LAK run on hexagonal close-packed platinum finished: electronic DOS in a window of about ±0.2 eV centered on the Fermi energy = 1.689 states/eV per atom, average v_F = 4.138 10⁵ m/s
GGA-PBE run on zinc-blende GaP in F-43m finished: cell volume per atom = 21.0 Å³/atom [experiment: volume 20.24 Å³/atom (diffraction)]
GGA-PBEsol run on BSb, sheet finished: E_vac − E_CBM = 4.25 eV
PBE+D3(BJ) run on WMo4S10 in Cm, +2% biaxial strain in the (100) plane finished: theoretical minimum direct energy gap = 1.308 eV [experiment: Mo0.8W0.2S2 (alloy, P63/mmc): optical gap 1.82 eV (monolayer, PL emission energy, photoluminescence)]
PET-OMat-S (machine-learned potential) run on vanadium pentasulfide in Cmmm, relaxed from P2/m finished: relative energy vs. the Cmmm polymorph = 0.00 meV/atom
SevenNet-0 (machine-learned potential) run on Y2CoAl8 in P4/mmm finished: E_form = -0.47 eV/atom
PBE+D3(BJ) run on VWS2Se2 in P-6m2 finished: mass density = 6.921 g/cm³, average nearest-neighbor distance = 2.440 Å, lattice constant a = 3.207 Å, lattice parameter c = 12.30 Å, mean V-site bond distance (CN = 6) = 2.461 Å
GFN1-xTB (tight binding) run on GeCSi6 in Pm, (001) biaxial strain, ε_∥ = -4.5%, ε_⊥ = 0 finished: electronic DOS in a window of about ±0.2 eV centered on the Fermi energy = 0.150 states/eV per atom, E_strained − E_unstrained = 63.49 meV/atom, average of the two in-plane principal stresses (tension taken as positive) = -12.85 GPa
GGA-PBEsol run on cadmium aluminate in R3m (remark: doubtful) finished: hole effective mass (harmonic mean over directions) = 3.550 mₑ
PET-MAD-S 1.6 (machine-learned potential) run on Ti2NbVSi4 in Pmmm finished: cell volume per atom = 14.3 Å³/atom
PBE+D3(BJ) run on In2PCl in R3m (remark: doubtful) finished: hole effective mass (harmonic mean over directions) = 1.114 mₑ
MACE-MPA-0 (machine-learned potential) run on Hf5SnN6 in C2/m, +2.4% equibiaxial strain in (010) finished: cell volume per atom = 12.4 Å³/atom
rVV10 run on rock-salt lead telluride in Fm-3m finished: cell volume per atom = 35.9 Å³/atom [experiment: volume 33.36 Å³/atom (120 K, diffraction)]
GGA-PBE run on Ni5Ga4Ge in Cmcm finished: theoretical band gap on the k-point mesh, which may exceed the true gap (0 if below 0.1 eV) = 0.00 eV
GGA-PBEsol run on In4O4SSe in Pmmm, -1% equibiaxial strain in (001) (remark: doubtful) finished: electronic DOS in a window of about ±0.2 eV centered on the Fermi energy = 0.024 states/eV per atom
HSE06@PBE run on aluminum oxide in R3m, -1.5% [11-20] uniaxial strain finished: theoretical band gap = 5.82 eV [experiment: unstrained Al2O3 (α, R-3c): band gap 8.8 eV (direct)]
r²SCAN run on GeBi2Te4, sheet, -1% biaxial strain in its plane (remark: doubtful) finished: E_vac − E_CBM = 4.42 eV
revPBE run on Na2YAuCl6 in Fm-3m finished: E_form = -1.64 eV/atom
PET-OMAD-S (machine-learned potential) run on ordered K0.5Li0.5Te in P63/mmc finished: lowest zone-center optical phonon frequency (negative if imaginary) = -32.72 cm^-1
HSE06@PBE run on SnCO4 in P2 finished: theoretical band gap = 3.47 eV
GGA-PBE run on In2GaAs3 in P3m1 finished: lowest zone-center optical phonon frequency (negative if imaginary) = 36.85 cm^-1
r²SCAN+rVV10 run on body-centered cubic molybdenum, under an applied pressure of 5 GPa finished: electronic DOS in a window of about ±0.2 eV centered on the Fermi energy = 0.554 states/eV per atom, average v_F = 8.557 10⁵ m/s, ħω_p (directional average) = 8.857 eV, direction-averaged ρλ = 6.108 10⁻¹⁶ Ω m² [experiment: Mo (Im-3m): product of resistivity and mean free path 7.7 10⁻¹⁶ Ω m² (film, 295 K, by Fuchs' model, Fuchs-Sondheimer fit of resistivity against thickness); Mo (Im-3m) at ambient pressure: plasma energy 7.5 eV]
r²SCAN run on SnSi2Ge3 in Cc, -0.75% equibiaxial strain in (001) finished: lattice constant a = 6.954 Å, unit-cell parameter b = 12.07 Å, lattice parameter c = 7.009 Å, mass density = 4.693 g/cm³, average nearest-neighbor distance = 2.421 Å, minimum first-shell coordination distance d_min of Sn = 2.599 Å
GGA-PBEsol run on NaLaMn2O6 in P4/mmm, spin-polarized, FM finished: cell volume per atom = 10.7 Å³/atom